1. Rb3Cr3Se2S4 (space group P1, no. 1): DFT (LDA) magnetic moment 0.75 Bohr magnetons per atom
2. rhombohedral LaFeO3, ε_biax = +2.4% in the (0001) plane: BEEF-vdW magnetic moment 0.77 Bohr magnetons per atom [measured: unstrained LaFeO3 (orthorhombic perovskite, Pnma): saturation moment per atom 0.0088 μB (single crystal, in a saturating field, weak ferromagnetic moment of canted antiferromagnet)]
3. ScMn2Si2 (space group I4/mmm, no. 139): DFT (LDA) magnetic moment 0.67 Bohr magnetons per atom
4. NiAuAg2 (space group R3m): OFR2 (remark: doubtful) magnetic moment 0.09 Bohr magnetons per atom
5. alpha-O, pressure: 6 GPa: rVV10 magnetic moment 1.00 Bohr magnetons per atom
6. CrC (space group Fm-3m): r2SCAN+SOC magnetic moment 0.93 Bohr magnetons per atom
7. CrFeCoPb (space group F-43m): DFT-r2SCAN magnetic moment 1.36 Bohr magnetons per atom
8. CaNi3Zn2 (space group P6/mmm), on the lattice of CaNi3Al2: revTPSS magnetic moment 0.00 Bohr magnetons per atom
9. cubic Mn2FeGa, ε_biax = -1% in the (001) plane: DFT-r2SCAN magnetic moment 1.80 Bohr magnetons per atom [measured: unstrained Mn2FeGa (tetragonal Heusler (D0_22-type), I4/mmm): saturation moment per atom 0.1775 μB (5 K, magnetometry)]
10. inverse Heusler Fe2CoSi (space group F-43m, no. 216): DFT-r2SCAN magnetic moment 1.31 Bohr magnetons per atom [measured: saturation moment per atom 1.248 μB (inverse Heusler Xa (Hg2CuTi type))]
11. CoRuAu2 (space group I-4m2, no. 119), in the RuRhAu2 lattice: DFT-HSE06 magnetic moment 1.16 Bohr magnetons per atom
12. Nb5Fe (space group P4/mmm, no. 123): DFT (LDA) magnetic moment 0.04 Bohr magnetons per atom